DFT results

SrLaMo2O6 (Imm2) by DFT-r2SCAN → cell volume per atom 12.9 Å³ per atom
orthorhombic CaFeO(BO$_3$) (No. 40) by DFT-r2SCAN → calculated E$_g$ (direct) 1.57 eV
tetragonal SmZnSb$_2$ (No. 129) by the Hubbard-I limit (on PBEsol, with multiplets scaled to measurement) → energy of the unoccupied 4f level above the Fermi level 0.30 eV, Hubbard-I lanthanide valency 3
tetragonal NiNb$_2$O$_6$ (No. 136) by r2SCAN+U (remark: the magnetic order is undecided) → magnetic moment 0.22 Bohr magnetons per atom